DFT results

K3NaS2O8 (P-3m1), at 5 GPa by DFT (PBEsol) => cell volume per atom 13.0 Å³ per atom; vs experiment: K3NaS2O8 (P-3m1) at ambient pressure: volume 14.59 Å³/atom (diffraction)
orthorhombic WMo₂VS₈ (tungsten molybdenum vanadium sulfide) (No. 44), (010) plane strained biaxially by -3.6% by DFT (LDA) => cell volume per atom 15.7 Å³ per atom
trigonal Cd₂SeTe (No. 156) by DFT (LDA) => cell volume per atom 30.1 Å³ per atom
tetragonal intermetallic Co₄Ti₄Sn₇ (No. 139) by DFT (PBE) => cell volume per atom 17.5 Å³ per atom
monoclinic GaGeSiO₆ (No. 3), (010) plane strained biaxially by +0.75% by MACE-MPA-0 (machine-learned potential) => cell volume per atom 16.7 Å³ per atom
tetragonal intermetallic Ti₂Ru₃RhAl₂ (No. 123), (001) plane strained biaxially by +2% by PET-OMAD-S (machine-learned potential) => cell volume per atom 14.1 Å³ per atom
cubic Sc₂Sn₂O₇ (scandium tin oxide) (No. 227), at 3 GPa by DFT (PBE) => cell volume per atom 11.9 Å³ per atom
rhombohedral KLiNb₂O₆ (potassium lithium niobium oxide) (No. 160), (0001) plane strained biaxially by -0.8% by PET-OMat-S (machine-learned potential) => cell volume per atom 17.0 Å³ per atom
hexagonal intermetallic Mg₂PtPb (No. 194), at 1 GPa by DFT (PBEsol) => cell volume per atom 20.1 Å³ per atom
GeSb (Fm-3m) by PET-OMAD-S (machine-learned potential) => cell volume per atom 23.5 Å³ per atom
tetragonal Hf₂ZrO₆ (hafnium zirconium oxide) (No. 139), at 8 GPa by DFT (PBEsol) => cell volume per atom 10.3 Å³ per atom
tetragonal Ag₅FBr₄ (No. 139), at 3 GPa by DFT (PBEsol) => cell volume per atom 21.4 Å³ per atom
trigonal Ta₄WNbC₆ (tantalum tungsten niobium carbide) (No. 156) by PET-OMAD-S (machine-learned potential) => cell volume per atom 10.8 Å³ per atom
hexagonal K₅NaS₃ (potassium sodium sulfide) (No. 189) by vdW-DF2 => cell volume per atom 33.3 Å³ per atom
rhombohedral Ge₇Si₃ (No. 160), uniaxial strain ε = +3% along [0001] by GFN1-xTB (tight binding) => cell volume per atom 24.0 Å³ per atom
tetragonal HfNbTi₂O₈ (hafnium niobium titanium oxide) (No. 115) by DFT (PBE) => cell volume per atom 10.6 Å³ per atom
orthorhombic Sc₂InGa₂N₅ (scandium indium gallium nitride) (No. 71) by DFT (r2SCAN) => cell volume per atom 11.0 Å³ per atom
rhombohedral GaB₃P₂Sb₂ (No. 160) by DFT (PBE) => cell volume per atom 17.3 Å³ per atom
rocksalt NaCl by DFT (PBE) => cell volume per atom 23.1 Å³ per atom; vs experiment: volume 22.19 Å³/atom (diffraction)
cubic SrPbCrNbO₆ (No. 216), (001) plane strained biaxially by -0.75% by PET-OMat-S (machine-learned potential) => cell volume per atom 12.8 Å³ per atom
fcc Zr by DFT (PBE) => cell volume per atom 23.2 Å³ per atom; vs experiment: Zr (Im-3m): volume 23.72 Å³/atom (diffraction)
monoclinic SiGeN₂O (No. 9), uniaxial strain ε = +2% along [100] by PET-MAD-S 1.6+D3(BJ) (machine-learned potential) => cell volume per atom 12.8 Å³ per atom
trigonal SrAl₂Si₂ (strontium aluminum silicide) (No. 164) by PET-OMat-S (machine-learned potential) => cell volume per atom 22.9 Å³ per atom
monoclinic Nb₄AsP₃ (No. 5), (010) plane strained biaxially by -1% by PET-MAD-S 1.6 (machine-learned potential) => cell volume per atom 16.2 Å³ per atom